Calculated properties

CrPS₄ in C2/m | B3LYP | calculated maximum gap around the Fermi energy: 2.492 eV | calculated gap between the highest occupied and lowest unoccupied levels: 2.492 eV | maximum local spin moment: 3.002 μ_B; vs expt.: optical gap 1.4 eV (optical absorption edge), ordered moment 2.8 μB (for Cr, 3 K, neutron powder diffraction)
GeSiO₄ in Pc, point defect Ge_Si[0], supercell of 24 atoms | r2SCAN meta-GGA | calculated maximum gap around the Fermi energy: 5.090 eV | calculated gap between the highest occupied and lowest unoccupied levels: 5.090 eV
Mg2VBr6 in P-31m, Se substituting for Br, 16.7% Se | r2SCAN meta-GGA | calculated maximum gap around the Fermi energy: 0.927 eV | calculated gap between the highest occupied and lowest unoccupied levels: 0.603 eV
GaAl₃N₄ in P4̄2m, point defect Va_Al[0] (site 1 of 2), 32-atom simulation cell, -3% equibiaxial strain parallel to (001) | PBE0@PBE | calculated maximum gap around the Fermi energy: 2.225 eV | calculated gap between the highest occupied and lowest unoccupied levels: 1.579 eV | cell spin magnetic moment: 3 μ_B | maximum local spin moment: 0.224 μ_B; vs expt.: Al0.75Ga0.25N (alloy, wurtzite, P63mc): band gap 5.25 eV (film, 300 K, deep-UV photoluminescence)